Calculated properties

As measured, PrZn (Pm-3m) has a volume of 25.16 Å³/atom (diffraction). CsCl-type PrZn was studied in DFT-PBE, where its atomic volume equals 25.7 Å^3/atom.

Within DFT-r2SCAN, Pd$_3$TlPbS$_2$ [R-3m] is found to have an atomic volume of 20.5 Å^3/atom.

As measured, Na3AgO2 (Ibam) has a volume of 14.74 Å³/atom (diffraction). Na3AgO2 [Ibam] was studied in r²SCAN+rVV10, where its atomic volume equals 14.2 Å^3/atom.

Within r²SCAN+rVV10, Cs$_2$PbSnTe$_4$ [I-42m] is found to have an atomic volume of 40.8 Å^3/atom.

Within DFT-r2SCAN, NaGdIn$_2$Br$_6$ [C2] is found to have an atomic volume of 38.2 Å^3/atom.

VIBr2 [P-1] was studied in r²SCAN+U, where its atomic volume equals 32.8 Å^3/atom.

Experiment gives ZnP2 (P41212) a volume of 19.82 Å³/atom (diffraction). red zinc diphosphide was studied in DFT-HSE06, where its atomic volume equals 20.0 Å^3/atom.

(C$_6$O$_2$Cl$_4$)(Cl$_2$) [C2/c] was studied in r²SCAN+D4, where its atomic volume equals 18.9 Å^3/atom.

Within r²SCAN+rVV10, YAg$_3$Cl$_6$ [R3] is found to have an atomic volume of 24.4 Å^3/atom.

Ca$_2$AuBi [Fm-3m] was studied in DFT-PBE, where its atomic volume equals 27.6 Å^3/atom.

In experiments on HoTl (Pm-3m), the volume is 25.74 Å³/atom (diffraction). Within DFT-PBE, HoTl [P4/mmm] is found to have an atomic volume of 26.9 Å^3/atom.

Within DFT-r2SCAN, Re$_4$OsAl$_3$ [P4/mmm] is found to have an atomic volume of 14.1 Å^3/atom.

Within DFT-r2SCAN, Ti$_2$Os$_4$GaAs [P4/mmm] is found to have an atomic volume of 14.1 Å^3/atom.

AuV$_2$S$_4$ [Imm2] was studied in DFT-r2SCAN, where its atomic volume equals 19.4 Å^3/atom.

Bi3Ni6S5 [Cm] was studied in r²SCAN+rVV10, where its atomic volume equals 17.1 Å^3/atom.

Na2ZnH4 [Cmcm] was studied in DFT-r2SCAN, where its atomic volume equals 12.6 Å^3/atom.

Within r²SCAN+rVV10, RhOCl$_2$ [Immm] is found to have an atomic volume of 17.9 Å^3/atom.

Measurements on RhSb2 (P21/c) find a volume of 21.58 Å³/atom (diffraction). Within DFT-PBE, rhodium diantimonide (RhSb$_2$) [P2$_1$/c] is found to have an atomic volume of 22.6 Å^3/atom.

Measurements on SrB2O4 (Pbcn) find a volume of 12.26 Å³/atom (293 K, diffraction). strontium metaborate (SrB$_2$O$_4$) [C2] was studied in r²SCAN+rVV10, where its atomic volume equals 12.0 Å^3/atom.

Within r²SCAN+rVV10, AgHgSbTe$_3$ [Cc] is found to have an atomic volume of 34.2 Å^3/atom.

Within r²SCAN+rVV10, mercuric chromate (HgCrO$_4$) [Cmcm] is found to have an atomic volume of 14.6 Å^3/atom.

BaMg$_5$Sb$_4$ [Pmmn] was studied in r²SCAN+rVV10, where its atomic volume equals 29.8 Å^3/atom.

In the lab, Li3AuS2 (Ibam) shows a volume of 17.04 Å³/atom (153 K, diffraction). Li3AuS2 [Ibam] was studied in DFT-PBE, where its atomic volume equals 17.3 Å^3/atom.

Within DFT-r2SCAN, CaPtBe$_2$ [R-3m] is found to have an atomic volume of 15.5 Å^3/atom.